Simulation summary

With PBE, we obtain for a 2D slab of ReMoS4 a work function of 4.5 eV. With PBE, we obtain for cubic indium mononitride a V/N of 16 Å^3/atom. Experiment gives InN (P63mc) a volume of 15.39 Å³/atom (diffraction). Calculations on Al4AuPd (R-3m) (at 5 GPa) with PBEsol yield a near-Fermi-level density of states (DOS, window half-width ≈ 0.2 eV) of 0.336 states/eV per atom. With PBE, we obtain for ZnMnNa2Sb2 (P-4m2) (+1% biaxial strain in the (001) plane) a cell parameter a of 4.462 Å, a c-axis lattice parameter of 7.480 Å, a volumetric mass density of 4.570 g/cm^3, a mean distance to the closest neighbouring atom of 2.936 Å, a min. Sb–1NN distance of 2.776 Å and a maximum distance from Sb to its first-shell neighbors of 2.776 Å. Calculations on FeCo2Si (Fm-3m) with PBE (remark: doubtful) yield a near-Fermi-level density of states (DOS, window half-width ≈ 0.2 eV) of 0.564 states/eV per atom and a near-E_F spin polarization of -37.12 %. With vdW-DF2, we obtain for TiHf4S2Se8 (P3m1) (remark: doubtful: the gap is so narrow that the bands may be crossed or inverted) a theoretical band gap E_g of 0.1 eV. Calculations on gallium monophosphide (R-3m) (-1% biaxial strain in the (11-20) plane) with PBEsol yield a V/N of 20 Å^3/atom. In the lab, unstrained GaP (F-43m) shows a volume of 20.24 Å³/atom (diffraction). With PBEsol, we obtain for GaAlN2 (P3m1) (-2.25% uniaxial strain along [0001], other dimensions held) a theoretical direct band gap of 2.884 eV. Calculations on InSbOF5 (C2/m) with PBEsol yield a min. F–1NN distance of 1.908 Å and a maximum distance from F to its first-shell neighbors of 2.208 Å. Calculations on rutile-type cobaltous fluoride with PBE+U yield a maximum atom-resolved spin moment of 2.799 μ_B. In the lab, it shows an ordered moment of 2.57 μB (for Co, at a low temperature). With PBEsol, we obtain for Ta2O5 (C2/m) (+1.6% uniaxial strain along [010], other dimensions held) a theoretical direct band gap of 3.229 eV. In the lab, unstrained Ta2O5 (Amm2) shows a band gap of 4.0 eV (powder, diffuse reflectance). With PBEsol, we obtain for K2As2SnS6 (P-3) (+1.5% uniaxial strain along [11-20]) a theoretical direct band gap of 1.554 eV.